| formula | symmetry | system | method | remark | result | experimental value |
|---|---|---|---|---|---|---|
| SrGeP2O8 | C2/m | -1% uniaxial strain along [010] | DFT (PBEsol) | - | V/N 12.2 Å³/atom | unstrained SrGeP2O8 (C2/c): volume = 12.17 Å³/atom (293 K, diffraction) |
| Mg2 S1 Te1 | R3m | - | DD-r2SCANH | - | computed minimum direct energy gap 3.047 eV | - |
| Y2S3 | C2/c | on the lattice of Sc2S3 | HISS+SOC | - | computed minimum direct energy gap 2.401 eV | unstrained Y2S3 (monoclinic, P21/m): band gap = 2.58 eV |
| Hf1 Mg4 O8 Si1 | F-43m | - | DFT (PBEsol) | - | lowest q = 0 optical phonon frequency ν_opt (minus sign if imaginary) 148.0 cm^-1; direction-averaged optical dielectric constant 3.399; directionally averaged lattice thermal conductivity κL at 300 K 7.389 W/mK; orientation-averaged phonon thermal conductivity at 300 K for isotopically pure material 7.444 W/mK; long-wavelength refractive index n∞ averaged over polarisation directions 1.844; extraordinary minus ordinary refractive index 0.000 | - |
| Cu1 Mo2 Ru1 | P4mm | - | DFT (r2SCAN) | - | ΔHf 0.22 eV atom⁻¹ | - |
| Ba2Sc2Ag2SeS5 | Cm | - | hybrid DFT (HSE06) | - | computed minimum direct energy gap 1.605 eV | - |
| CdZn3O4 | P-4m2 | - | DFT (PBEsol) | without LO-TO splitting | highest Γ-point phonon frequency 521 cm^-1 | - |
| Cd3 Hg1 Se1 Te3 | R3m | - | HISS | without LO-TO splitting | highest Γ-point phonon frequency 176 cm^-1 | - |
| Ag1 Rb1 Te1 | P-6m2 | - | hybrid DFT (HSE06) | - | V/N 35.4 Å³/atom | - |
| lithium aluminate (LiAlO2) | R-3m | - | hybrid DFT (HSE06) | - | D_calc 2.831 g/cc; average nearest-neighbor distance ⟨dNN⟩ 1.791 Å; cell length a 2.861 Å; c lattice constant 16.36 Å; mean separation ⟨d⟩ between lithium and its 2 closest neighbors 1.747 Å | LiAlO2 (γ, P41212): density = 2.55 g/cm³ |
| Ge3 N4 Si1 | Pm | - | hybrid DFT (HSE06) | - | computed bandgap energy 2.07 eV | - |
| Ge3 Se8 Sn1 | C2 | - | WC | - | effective mass of electrons 0.21 m_e | - |
| Ga2 S2 Se1 | Cc | (001) plane strained biaxially by -3% | Hartree-Fock | - | strain-induced change in total energy 9.830 meV atom⁻¹; average in-plane stress (σxx + σyy)/2 (tensile > 0) -2.205 GPa | - |
| Al1 Ga3 N4 | I-42m | - | DFT (r2SCAN) | - | lowest q = 0 optical phonon frequency ν_opt (minus sign if imaginary) 209.3 cm^-1; direction-averaged optical dielectric constant 5.114; long-wavelength refractive index n∞ averaged over polarisation directions 2.261; extraordinary minus ordinary refractive index -0.002 | - |
| Al1 Ir2 Y1 Zr1 | I-4m2 | under uniaxial strain of +2.4% in the [001] direction | HSEsol+SOC | - | D(E) averaged from about 0.2 eV below to about 0.2 eV above EF 0.458 states/eV per atom; uniaxial stress (tension positive) 3.902 GPa | - |
| Al1 Mo2 Ru3 | P4/mmm | - | MS2 | - | V/N 14.0 Å³/atom | - |
| CdO | Pm-3n | - | DFT (LDA) | - | compression modulus 94 GPa | CdO (Fm-3m): bulk modulus = 140 GPa |
| RhPtZnSn | Pmmm | - | r2SCAN+D3(BJ)-ATM | - | D(E) averaged from about 0.2 eV below to about 0.2 eV above EF 0.262 states/eV per atom | - |
| Al1 B1 N2 | P3m1 | at p = 2.5 GPa | DFT (r2SCAN) | - | ΔV/V0 -0.943 % | - |
| Al2 Hf1 Ru1 | F-43m | - | PET-OMAD-S (machine-learned potential) | - | lowest q = 0 optical phonon frequency ν_opt (minus sign if imaginary) 133.9 cm^-1 | - |
| Be3Zn2SeTe4 | R3m | - | PET-OMAD-S (machine-learned potential) | - | C44 28.94 GPa; VRH Poisson's ratio 0.262; longitudinal sound velocity vl (polycrystalline) 4.318 km/s; speed of sound (shear waves, polycrystal) 2.453 km/s; θD from elastic constants 284.2 K | - |
| Ga1 H4 In1 Na2 | Amm2 | - | DFT (r2SCAN) | doubtful | effective mass of electrons 0.33 m_e | - |
| CaLa3 | P-6m2 | - | hybrid DFT (HSE06) | - | computed bandgap energy 0.00 eV | - |
| SrScAgSe3 | Cmcm | - | DFT (PBEsol) | doubtful | direction-averaged optical dielectric constant 9.124; long-wavelength refractive index n∞ averaged over polarisation directions 3.021 | - |